Relaxed structures from a DFT study of La on Nb's site in Nb2O5 (C2/c)

They can include metastable forms and reference structures, such as a clean host or a free molecule. Learned potentials proposed many of the starting structures, and made any amorphous part.

A periodic cell (LaNb19O50, charge +2), relaxed in DD-RSH-CAM with forces of up to 0.17 eV/Å left:
70
Lattice="6.3972 -7.3394 0.0298 -7.8231 -2.4465 5.3619 -4.9713 -7.3394 -5.4214" pbc="T T T"
Nb -0.772 -13.575 -4.085
Nb -3.516 -10.968 -4.07
O -5.625 -7.048 -3.951
O -1.959 -14.939 -3.27
O -1.715 -10.137 -3.345
O -4.201 -9.489 -2.811
O 2.05 -11.832 -2.738
O -0.742 -12.476 -2.584
O -7.184 -10.002 -2.601
O -0.788 -7.578 -2.584
O -3.255 -11.841 -2.092
O 3.206 -9.421 -1.997
O -3.263 -7.017 -1.923
Nb -1.245 -11.052 -1.453
Nb -7.895 -8.563 -1.388
Nb -1.48 -6.109 -1.359
O -5.976 -12.783 -1.283
Nb 2.262 -10.964 -1.265
Nb -4.304 -8.488 -1.347
O -6.109 -7.912 -1.329
O 0.371 -5.48 -1.312
Nb -4.158 -13.083 -1.187
O 0.417 -10.322 -1.207
Nb 2.121 -6.061 -1.241
O -8.769 -12.012 -0.697
O -2.373 -9.476 -0.668
O -2.771 -14.452 -0.589
O 3.934 -7.036 -0.597
O -2.437 -4.549 -0.63
O 1.438 -2.761 -0.174
O -4.863 -10.037 -0.081
O -4.874 -5.167 -0.082
O -1.559 -12.059 0.006
O 1.472 -7.576 -0.041
O -7.646 -14.541 0.129
O -7.863 -9.511 0.086
O -1.427 -7.063 0.128
O -1.472 -2.227 0.106
O -10.215 -10.332 0.509
O -4.082 -12.645 0.685
O -3.871 -7.689 0.72
O 2.419 -5.163 0.667
O -3.942 -2.762 0.735
La -11.452 -8.446 1.028
Nb -2.152 -8.768 1.076
O -6.749 -11.623 1.313
Nb -8.601 -11.022 1.316
O -0.374 -9.246 1.343
Nb 1.461 -8.648 1.381
O -6.695 -6.763 1.361
Nb -8.465 -6.14 1.36
Nb -4.88 -6.145 1.376
O -0.332 -4.293 1.421
Nb -2.114 -3.732 1.386
Nb -5.043 -10.941 1.45
O -3.11 -10.052 2.057
O -9.439 -7.557 2.086
O -3.052 -5.272 2.058
O -5.656 -9.509 2.61
O -5.557 -4.709 2.589
O 0.436 -7.174 2.772
O -8.51 -5.04 2.753
O -1.773 -7.632 2.917
O -4.481 -7.095 3.408
O -4.702 -2.145 3.376
O -0.538 -7.862 3.492
Nb -2.843 -10.986 4.067
Nb -2.856 -6.132 4.107
Nb -5.66 -3.688 4.056
O -7.421 -3.006 4.147

A periodic cell (LaNb19O50, charge +1, net moment 1 μB), relaxed in DD-RSH-CAM with forces of up to 0.12 eV/Å left:
70
Lattice="6.3972 -7.3394 0.0298 -7.8231 -2.4465 5.3619 -4.9713 -7.3394 -5.4214" pbc="T T T"
Nb -3.54 -10.954 -4.072
Nb -0.826 -13.515 -4.038
O -5.68 -7.025 -3.952
O -1.728 -10.123 -3.375
O -1.954 -14.959 -3.288
O -4.208 -9.476 -2.855
O 2.018 -11.803 -2.808
O -0.806 -12.438 -2.576
O -7.16 -9.99 -2.649
O -0.799 -7.57 -2.633
O -3.288 -11.811 -2.083
O 3.18 -9.408 -1.996
O -3.274 -7.008 -1.971
O -4.899 -15.015 -1.56
Nb -1.336 -10.936 -1.391
Nb -7.854 -8.532 -1.4
Nb -1.49 -6.103 -1.395
O -5.979 -12.776 -1.318
Nb 2.224 -10.954 -1.321
Nb -4.238 -8.52 -1.342
O -6.072 -7.943 -1.324
O 0.342 -5.471 -1.321
O 0.384 -10.301 -1.22
Nb 2.111 -6.017 -1.243
Nb -4.163 -13.038 -1.084
O -8.791 -12.028 -0.773
O -2.429 -9.441 -0.703
O -2.462 -4.549 -0.691
O -2.633 -14.369 -0.597
O 3.909 -7.018 -0.636
O 1.427 -2.751 -0.183
O -4.885 -10.075 -0.107
O -4.917 -5.161 -0.147
O -1.581 -11.995 0.038
O -7.853 -9.526 0.047
O 1.45 -7.573 -0.031
O -7.682 -14.535 0.09
O -1.462 -7.064 0.09
O -1.481 -2.21 0.081
O -10.201 -10.332 0.471
O -4.074 -12.618 0.737
O -3.946 -7.679 0.659
O 2.391 -5.171 0.666
O -3.946 -2.791 0.675
La -11.493 -8.524 1.051
O -6.752 -11.635 1.309
Nb -8.587 -11.037 1.276
Nb 1.469 -8.695 1.345
Nb -2.168 -8.606 1.287
O -6.705 -6.755 1.343
Nb -4.894 -6.117 1.323
Nb -2.119 -3.707 1.341
O -0.368 -9.193 1.391
Nb -8.458 -6.126 1.364
O -0.342 -4.306 1.38
Nb -5.056 -10.881 1.475
O -3.152 -10.067 2.044
O -3.119 -5.215 1.99
O -9.451 -7.55 2.055
O -5.611 -4.67 2.528
O -5.703 -9.476 2.588
O -2.18 -7.557 2.744
O 0.59 -7.161 2.802
O -8.515 -5.026 2.766
O -4.661 -2.166 3.336
O -4.636 -7.035 3.419
Nb -2.843 -6.172 4.043
Nb -5.644 -3.69 4.02
Nb -2.84 -10.939 4.054
O -7.415 -2.962 4.143

A periodic cell (LaNb19O50), relaxed in DD-RSH-CAM with forces of up to 0.33 eV/Å left:
70
Lattice="6.3972 -7.3394 0.0298 -7.8231 -2.4465 5.3619 -4.9713 -7.3394 -5.4214" pbc="T T T"
Nb -3.539 -10.975 -4.073
Nb -0.81 -13.518 -4.039
O -5.653 -7.008 -3.98
O -1.729 -10.123 -3.382
O -1.897 -14.958 -3.274
O 2.033 -11.814 -2.777
O -4.202 -9.498 -2.849
O -0.771 -12.436 -2.58
O -7.137 -9.987 -2.647
O -0.79 -7.582 -2.619
O -3.266 -11.863 -2.121
O 3.179 -9.422 -1.993
O -3.262 -7.015 -1.969
O -6.043 -12.665 -1.366
Nb -1.356 -10.949 -1.402
Nb -7.853 -8.5 -1.367
Nb -4.225 -8.518 -1.351
Nb -1.497 -6.096 -1.395
O -4.931 -14.992 -1.277
Nb 2.201 -10.947 -1.297
O -6.047 -7.944 -1.319
Nb 2.118 -6.043 -1.256
O 0.341 -5.491 -1.324
Nb -4.248 -13.09 -1.164
O 0.368 -10.299 -1.235
O -8.806 -12.037 -0.771
O -2.434 -9.443 -0.705
O -2.468 -4.552 -0.686
O -2.489 -14.35 -0.591
O 3.915 -7.025 -0.646
O 1.429 -2.751 -0.177
O -4.881 -10.089 -0.101
O -4.922 -5.151 -0.129
O 1.45 -7.548 0.026
O -7.676 -14.517 0.085
O -1.572 -11.965 0.055
O -7.842 -9.535 0.063
O -1.466 -7.072 0.087
O -1.484 -2.214 0.076
O -10.207 -10.327 0.486
O -4.094 -12.687 0.698
O -3.955 -7.679 0.652
O 2.413 -5.17 0.657
O -3.962 -2.752 0.709
La -11.485 -8.467 0.972
O -6.749 -11.646 1.309
Nb -8.592 -11.027 1.28
Nb -2.159 -8.606 1.283
Nb -8.461 -6.142 1.333
Nb -4.892 -6.124 1.335
O -0.371 -9.207 1.404
Nb 1.454 -8.646 1.429
O -6.7 -6.756 1.351
O -0.347 -4.303 1.365
Nb -2.131 -3.689 1.351
Nb -5.035 -10.932 1.453
O -3.157 -10.076 2.032
O -9.44 -7.566 2.05
O -3.133 -5.21 1.992
O -5.615 -4.666 2.538
O -5.694 -9.518 2.6
O -2.207 -7.554 2.727
O -8.54 -5.034 2.74
O 0.59 -7.206 2.906
O -4.653 -7.044 3.404
O -4.63 -2.175 3.365
Nb -2.839 -10.95 4.042
Nb -2.831 -6.165 4.033
Nb -5.635 -3.692 4.032
O -7.42 -2.986 4.126

A periodic cell (LaNb19O50, charge -1, net moment 1 μB), relaxed in DD-RSH-CAM with forces of up to 0.12 eV/Å left:
70
Lattice="6.3972 -7.3394 0.0298 -7.8231 -2.4465 5.3619 -4.9713 -7.3394 -5.4214" pbc="T T T"
La -3.674 -6.122 -4.266
Nb -0.822 -13.504 -4.062
Nb -3.532 -11.019 -4.044
O -5.704 -7.064 -4.033
O -1.704 -10.131 -3.406
O -1.864 -15 -3.32
O 2.032 -11.799 -2.775
O -4.186 -9.495 -2.843
O -7.142 -10.006 -2.657
O -0.74 -12.471 -2.582
O -0.792 -7.584 -2.634
O -3.218 -11.877 -2.119
O 3.183 -9.425 -1.998
O -3.246 -7.029 -1.915
O -6.082 -12.612 -1.39
Nb -1.415 -10.999 -1.407
Nb -7.843 -8.506 -1.376
Nb -1.477 -6.089 -1.376
Nb 2.16 -10.929 -1.294
O 0.342 -10.317 -1.266
Nb -4.221 -8.54 -1.331
O -6.029 -7.948 -1.33
Nb 2.146 -6.062 -1.317
O 0.353 -5.508 -1.333
Nb -4.327 -13.257 -1.206
O -4.95 -14.894 -0.875
O -8.796 -12.022 -0.797
O -2.427 -9.458 -0.687
O 3.917 -7.022 -0.689
O -2.458 -4.562 -0.697
O -2.397 -14.351 -0.619
O -4.885 -10.07 -0.101
O 1.479 -7.62 -0.084
O -4.919 -5.151 -0.134
O 1.465 -2.753 -0.137
O -7.818 -9.553 0.048
O -7.749 -14.494 0.088
O -1.507 -11.963 0.078
O -1.446 -7.077 0.101
O -1.482 -2.215 0.068
O -10.167 -10.354 0.471
O 2.39 -5.215 0.643
O -4.023 -12.63 0.659
O -3.94 -7.678 0.676
O -3.948 -2.774 0.698
O -6.717 -11.664 1.301
Nb -8.564 -11.049 1.278
Nb -2.143 -8.603 1.296
O -6.704 -6.756 1.349
Nb -8.48 -6.143 1.318
Nb -4.904 -6.13 1.334
O -0.353 -4.296 1.343
Nb -2.144 -3.7 1.338
Nb -4.99 -10.993 1.41
O -0.352 -9.187 1.419
Nb 1.471 -8.614 1.381
O -3.138 -10.081 2.022
O -3.129 -5.227 1.982
O -9.425 -7.566 2.056
O 0.722 -6.918 2.474
O -5.601 -4.672 2.542
O -5.673 -9.532 2.562
O -8.537 -5.043 2.737
O -2.171 -7.566 2.755
O -4.651 -7.047 3.372
O -4.662 -2.133 3.359
Nb -2.834 -10.961 4.033
Nb -2.814 -6.148 4.026
Nb -5.625 -3.68 4.034
O -7.414 -3.006 4.117

A periodic cell (LaNb19O50, charge -2), relaxed in DD-RSH-CAM with forces of up to 0.16 eV/Å left:
70
Lattice="6.3972 -7.3394 0.0298 -7.8231 -2.4465 5.3619 -4.9713 -7.3394 -5.4214" pbc="T T T"
Nb -0.845 -13.482 -4.071
O -5.758 -7.098 -4.068
La -3.698 -6.241 -4.105
Nb -3.53 -11.026 -4.034
O -1.689 -10.124 -3.419
O -1.844 -15.013 -3.328
O -4.169 -9.45 -2.844
O 2.063 -11.788 -2.734
O -0.729 -12.483 -2.575
O -7.14 -10.008 -2.633
O -0.797 -7.583 -2.623
O -3.194 -11.821 -2.073
O 3.18 -9.409 -1.992
O -3.234 -7.032 -1.827
O -6.078 -12.692 -1.451
Nb -4.315 -13.463 -1.409
Nb -1.459 -11.018 -1.396
Nb -7.833 -8.512 -1.388
Nb 2.153 -6.092 -1.359
Nb 2.125 -10.893 -1.259
O 0.33 -10.303 -1.292
Nb -4.226 -8.563 -1.293
O -6.021 -7.932 -1.327
Nb -1.464 -6.074 -1.338
O 0.357 -5.508 -1.324
O -8.783 -12.002 -0.801
O -2.401 -14.342 -0.681
O -2.426 -9.452 -0.664
O 3.91 -7.014 -0.707
O -2.442 -4.558 -0.67
O -4.952 -14.885 -0.581
O 1.481 -7.65 -0.152
O -4.888 -10.068 -0.108
O -4.919 -5.133 -0.113
O 1.473 -2.748 -0.117
O -7.783 -14.484 0.091
O -1.459 -11.951 0.099
O -7.814 -9.536 0.054
O -1.429 -7.07 0.138
O -1.487 -2.21 0.07
O -10.15 -10.36 0.473
O 2.378 -5.214 0.646
O -3.96 -12.582 0.667
O -3.949 -7.677 0.704
O -3.943 -2.748 0.725
O -6.706 -11.675 1.284
Nb -8.546 -11.048 1.289
Nb -2.144 -8.609 1.307
O -6.74 -6.738 1.321
Nb -8.554 -6.126 1.313
Nb -4.949 -6.138 1.346
Nb -2.182 -3.692 1.347
Nb -4.942 -11.072 1.367
O -0.359 -9.206 1.405
Nb 1.433 -8.527 1.385
O -0.362 -4.26 1.359
O -3.138 -10.097 2.019
O -3.135 -5.227 1.989
O -9.427 -7.572 2.078
O 0.762 -6.934 2.409
O -5.663 -9.531 2.531
O -5.605 -4.676 2.56
O -8.544 -5.056 2.748
O -2.173 -7.599 2.778
O -4.66 -7.042 3.353
O -4.672 -2.128 3.371
Nb -2.842 -10.958 4.04
Nb -2.813 -6.138 4.021
Nb -5.617 -3.664 4.045
O -7.416 -3.011 4.115

A periodic cell (LaNb19O50, charge -1, net moment 1 μB), relaxed in DD-RSH-CAM with forces of up to 0.19 eV/Å left:
70
Lattice="6.3972 -7.3394 0.0298 -7.8231 -2.4465 5.3619 -4.9713 -7.3394 -5.4214" pbc="T T T"
Nb -3.535 -11.044 -4.056
Nb -0.821 -13.523 -4.022
O -5.628 -6.953 -4.028
O -1.704 -10.159 -3.39
O -1.821 -15.052 -3.312
O -4.196 -9.479 -2.855
O 2.062 -11.832 -2.745
O -7.158 -10.054 -2.605
O -0.778 -7.606 -2.64
O -0.798 -12.499 -2.524
O -3.274 -11.818 -2.072
O 3.222 -9.44 -1.977
O -3.236 -7.022 -1.945
O -5.992 -12.479 -1.477
Nb -4.12 -13.396 -1.416
Nb -1.382 -10.975 -1.398
Nb -7.811 -8.607 -1.414
Nb -4.215 -8.528 -1.356
Nb -1.458 -6.103 -1.385
Nb 2.195 -10.935 -1.279
O 0.362 -10.312 -1.269
O -6.052 -7.941 -1.347
Nb 2.168 -6.08 -1.33
O 0.363 -5.527 -1.348
O -8.722 -12.043 -0.811
O -2.425 -9.449 -0.695
O 3.935 -7.022 -0.656
O -2.433 -4.558 -0.67
O -2.646 -14.467 -0.63
O -5.627 -14.289 -0.603
O 1.485 -2.79 -0.153
O -4.876 -10.044 -0.102
O 1.486 -7.653 -0.111
O -4.89 -5.149 -0.108
O -1.486 -11.992 0.058
O -7.805 -9.56 0.061
O -1.44 -7.081 0.098
O -1.467 -2.192 0.107
O -8.005 -14.454 0.17
O -10.152 -10.375 0.482
O -3.925 -12.576 0.709
O -3.935 -7.682 0.668
O 2.318 -5.257 0.695
O -3.937 -2.772 0.732
La -11.402 -8.495 1.019
O -6.698 -11.682 1.292
Nb -8.545 -11.087 1.28
Nb -2.157 -8.619 1.282
O -6.732 -6.74 1.293
Nb -4.928 -6.155 1.348
O -0.372 -4.285 1.347
Nb -2.178 -3.741 1.338
Nb -4.938 -11.042 1.362
O -0.368 -9.212 1.377
Nb 1.44 -8.59 1.381
Nb -8.523 -6.077 1.359
O -3.117 -10.097 2.026
O -3.1 -5.252 1.997
O -9.422 -7.552 2.078
O 0.773 -7.02 2.525
O -5.59 -4.691 2.542
O -5.632 -9.555 2.577
O -2.179 -7.595 2.761
O -8.475 -5.049 2.801
O -4.625 -7.058 3.372
O -4.691 -2.153 3.391
Nb -2.82 -10.947 4.078
Nb -2.711 -6.222 4.082
Nb -5.597 -3.726 4.052
O -7.381 -2.992 4.146

A periodic cell (LaNb19O50, charge +4), relaxed in HSE06 with forces of up to 0.42 eV/Å left:
70
Lattice="6.3972 -7.3394 0.0298 -7.8231 -2.4465 5.3619 -4.9713 -7.3394 -5.4214" pbc="T T T"
Nb -1.032 -13.4 -4.094
Nb -3.54 -10.947 -4.127
O -4.062 -8.106 -4.118
O -1.685 -10.176 -3.433
O -1.757 -15.003 -3.289
O -4.052 -9.107 -3.19
O 1.927 -11.915 -2.77
O -0.776 -12.526 -2.587
O -7.194 -10.043 -2.638
O -0.821 -7.613 -2.536
O -3.249 -11.588 -2.163
O 3.189 -9.475 -2.027
O -3.321 -6.959 -1.857
O -6.394 -12.455 -1.447
Nb -1.396 -10.908 -1.372
Nb 2.099 -6.186 -1.361
Nb -1.441 -6.073 -1.365
O -4.839 -14.569 -1.344
Nb -4.587 -12.588 -1.262
Nb 2.171 -10.985 -1.321
Nb -7.857 -8.541 -1.308
O -5.987 -8.061 -1.331
O 0.349 -10.296 -1.238
O 0.366 -5.474 -1.249
Nb -4.148 -8.374 -1.146
O -8.958 -12.029 -0.678
O -2.437 -9.407 -0.68
O -2.476 -4.556 -0.663
O 3.93 -7.048 -0.645
O -8.706 -7.125 -0.505
O -4.844 -10.509 -0.331
O 1.366 -2.784 -0.27
O -4.981 -5.2 -0.162
O 1.481 -7.572 -0.01
O -1.605 -11.977 0.054
O -8.022 -9.673 0.108
O -1.459 -2.212 0.145
O -7.594 -14.649 0.159
O -1.49 -7.056 0.172
O -4.215 -12.8 0.639
O -10.561 -10.33 0.703
O -4.013 -7.763 0.689
O 2.423 -5.219 0.698
O -3.985 -2.777 0.717
La -4.876 -15.348 0.823
Nb -8.37 -6.161 1.319
O -6.71 -11.722 1.439
Nb -8.439 -11.108 1.374
Nb -4.887 -10.988 1.439
Nb 1.516 -8.652 1.435
Nb -2.059 -8.553 1.351
Nb -4.9 -6.082 1.351
Nb -2.148 -3.726 1.367
O -0.308 -9.195 1.492
O -6.668 -6.839 1.458
O -0.304 -4.288 1.52
O -3.2 -10.092 1.975
O -3.217 -5.257 2.023
O -9.412 -7.554 2.107
O -5.752 -9.518 2.441
O -5.707 -4.589 2.455
O -8.525 -5.026 2.736
O -2.217 -7.561 2.821
O 0.639 -6.76 2.843
O -4.705 -2.077 3.427
O -4.691 -7.067 3.46
Nb -2.828 -11.019 4.044
Nb -5.695 -3.681 3.969
O -1.051 -10.265 4.126
Nb -3.002 -6.21 4.108

A periodic cell (LaNb19O50, charge +4), relaxed in DD-RSH-CAM with forces of up to 0.11 eV/Å left:
70
Lattice="6.3972 -7.3394 0.0298 -7.8231 -2.4465 5.3619 -4.9713 -7.3394 -5.4214" pbc="T T T"
Nb -1.066 -13.396 -4.099
Nb -3.538 -10.925 -4.116
O -4.036 -8.105 -4.129
O -1.687 -10.162 -3.428
O -1.782 -14.992 -3.271
O -4.032 -9.097 -3.188
O 1.944 -11.919 -2.757
O -7.214 -10.038 -2.667
O -0.796 -12.518 -2.61
O -0.844 -7.599 -2.565
O -4.328 -14.07 -2.546
O -3.264 -11.572 -2.164
O 3.189 -9.486 -2.032
O -3.318 -6.971 -1.84
O -6.396 -12.466 -1.438
Nb -1.41 -10.918 -1.382
Nb 2.101 -6.188 -1.356
Nb -1.449 -6.085 -1.368
O -4.826 -14.545 -1.323
Nb -4.602 -12.572 -1.252
Nb 2.169 -10.991 -1.318
Nb -7.86 -8.563 -1.313
O -5.985 -8.106 -1.313
O 0.362 -5.519 -1.26
O 0.339 -10.338 -1.244
Nb -4.145 -8.385 -1.143
O -8.954 -12.051 -0.678
O -2.441 -9.418 -0.675
O -2.479 -4.569 -0.665
O 3.939 -7.058 -0.635
O -8.68 -7.165 -0.475
O -4.844 -10.51 -0.306
O 1.383 -2.777 -0.255
O -4.961 -5.194 -0.147
O -1.626 -11.998 0.024
O 1.51 -7.559 0.014
O -8.044 -9.705 0.083
O -1.47 -2.229 0.118
O -7.636 -14.642 0.153
O -1.497 -7.062 0.16
O -4.225 -12.789 0.64
O -10.568 -10.331 0.698
O -4.005 -7.755 0.677
O 2.41 -5.202 0.694
O -3.99 -2.768 0.7
La -4.847 -15.332 0.835
Nb -2.061 -8.544 1.349
Nb -8.349 -6.154 1.32
Nb -2.147 -3.718 1.35
Nb -8.439 -11.106 1.369
Nb 1.525 -8.655 1.436
Nb -4.877 -6.074 1.352
O -6.71 -11.691 1.453
Nb -4.879 -10.991 1.453
O -0.307 -9.153 1.483
O -6.65 -6.806 1.467
O -0.307 -4.24 1.522
O -3.204 -10.077 1.976
O -3.212 -5.247 2.018
O -9.395 -7.528 2.116
O -5.731 -9.529 2.466
O -5.685 -4.597 2.47
O -8.535 -5.005 2.708
O -2.224 -7.554 2.809
O -4.712 -2.086 3.416
O -4.688 -7.08 3.461
Nb -2.835 -11.028 4.035
Nb -5.691 -3.693 3.971
O -1.051 -10.315 4.105
Nb -3.008 -6.22 4.107

A periodic cell (LaNb19O50, charge +4), relaxed in r2SCAN with forces of up to 0.93 eV/Å left:
70
Lattice="6.3972 -7.3394 0.0298 -7.8231 -2.4465 5.3619 -4.9713 -7.3394 -5.4214" pbc="T T T"
Nb -3.533 -10.989 -4.161
Nb -0.952 -13.413 -4.085
O -4.126 -8.16 -4.083
O -1.697 -10.19 -3.445
O -1.731 -15.02 -3.321
O -4.082 -9.168 -3.168
O 1.916 -11.935 -2.809
O -0.728 -12.525 -2.534
O -7.18 -10.037 -2.53
O -0.761 -7.635 -2.462
O -3.176 -11.647 -2.171
O 3.19 -9.445 -2.037
O -3.296 -6.949 -1.869
O -6.354 -12.446 -1.452
O -4.883 -14.671 -1.424
Nb -1.35 -10.895 -1.352
O -6.011 -7.925 -1.375
Nb 2.095 -6.184 -1.39
Nb -1.433 -6.057 -1.363
Nb -4.512 -12.675 -1.292
Nb 2.188 -10.985 -1.328
Nb -7.874 -8.477 -1.302
O 0.391 -10.193 -1.23
O 0.369 -5.379 -1.224
Nb -4.181 -8.377 -1.143
O -8.959 -11.966 -0.68
O -2.418 -9.384 -0.687
O 3.91 -7.024 -0.68
O -2.424 -14.327 -0.562
O -2.461 -4.517 -0.637
O -4.833 -10.476 -0.409
O 1.315 -2.786 -0.32
O -5.005 -5.207 -0.205
O 1.429 -7.576 -0.067
O -1.557 -11.923 0.145
O -7.499 -14.67 0.187
O -8.02 -9.553 0.192
O -1.471 -7.036 0.235
O -1.437 -2.176 0.232
O -4.204 -12.827 0.648
O -10.532 -10.319 0.711
O -4.027 -7.788 0.72
O 2.468 -5.237 0.676
La -4.94 -15.387 0.786
O -3.966 -2.797 0.75
Nb -2.054 -8.573 1.344
Nb -8.41 -6.168 1.316
O -6.716 -11.803 1.377
Nb -8.445 -11.099 1.373
Nb -4.908 -10.98 1.399
Nb 1.478 -8.641 1.431
O -6.705 -6.933 1.406
Nb -4.943 -6.088 1.357
Nb -2.146 -3.717 1.418
O -0.318 -9.318 1.508
O -0.293 -4.361 1.575
O -3.188 -10.127 1.969
O -9.459 -7.6 2.092
O -3.216 -5.278 2.054
O -5.808 -9.494 2.349
O -5.763 -4.574 2.407
O 0.619 -6.878 2.727
O -8.497 -5.06 2.81
O -2.234 -7.593 2.877
O -4.697 -2.047 3.443
O -4.715 -7.022 3.451
Nb -5.704 -3.664 3.97
Nb -2.812 -11.009 4.061
Nb -2.968 -6.2 4.109
O -1.056 -10.156 4.191

A periodic cell (LaNb19O50, charge +3, atomic moments summing to 0.9 μB), relaxed in r2SCAN with forces of up to 0.36 eV/Å left:
70
Lattice="6.3972 -7.3394 0.0298 -7.8231 -2.4465 5.3619 -4.9713 -7.3394 -5.4214" pbc="T T T"
Nb -3.597 -10.789 -4.154
Nb -1.073 -13.318 -4.108
O -4.575 -8.74 -3.91
O -1.748 -14.97 -3.367
O -1.818 -10.062 -3.404
O 1.929 -11.87 -2.835
O -4.348 -9.397 -2.777
O -0.734 -12.432 -2.568
O -7.051 -9.999 -2.576
O -0.703 -7.61 -2.497
O -3.245 -11.759 -2.193
O 3.153 -9.401 -2.013
O -3.288 -6.977 -2.017
O -6.027 -7.731 -1.465
O -6.047 -12.616 -1.407
Nb -1.414 -10.853 -1.367
Nb -7.843 -8.479 -1.371
Nb -1.469 -6.057 -1.387
Nb 2.081 -6.081 -1.378
O -4.868 -15.006 -1.304
Nb 2.158 -10.958 -1.325
O 0.321 -5.353 -1.322
Nb -4.215 -13.044 -1.223
O 0.35 -10.197 -1.211
Nb -4.273 -8.206 -0.976
O -2.45 -14.275 -0.657
O -8.795 -11.999 -0.738
O -2.486 -9.351 -0.689
O 3.897 -6.974 -0.664
O -2.473 -4.518 -0.681
O 1.477 -2.876 -0.481
O -4.935 -10.087 -0.241
O -4.948 -5.233 -0.205
O 1.421 -7.515 -0.034
O -1.588 -11.921 0.105
O -1.512 -2.173 0.144
O -7.508 -14.699 0.193
O -7.755 -9.453 0.168
O -1.489 -7.057 0.176
O -10.202 -10.266 0.497
O -4.104 -12.728 0.701
O 2.364 -5.12 0.686
O -3.95 -2.82 0.725
O -4.006 -7.68 0.83
La -11.549 -8.442 0.952
O -6.746 -11.803 1.27
Nb -8.493 -10.984 1.302
Nb -2.065 -8.609 1.348
Nb -8.465 -6.169 1.341
Nb -5.008 -10.974 1.364
Nb 1.47 -8.665 1.403
O -6.709 -6.869 1.405
O -0.302 -4.329 1.362
Nb -2.142 -3.722 1.384
O -0.325 -9.356 1.469
Nb -4.989 -5.95 1.461
O -3.183 -10.12 1.984
O -9.515 -7.628 2.004
O -3.127 -5.266 2.089
O -5.79 -9.498 2.438
O -5.71 -4.44 2.382
O 0.609 -7.202 2.822
O -8.494 -5.051 2.806
O -2.168 -7.616 2.868
O -4.55 -2.114 3.361
O -4.652 -6.994 3.45
Nb -2.875 -10.957 4.017
Nb -2.808 -6.169 4.106
Nb -5.682 -3.626 4.076
O -1.05 -10.191 4.332
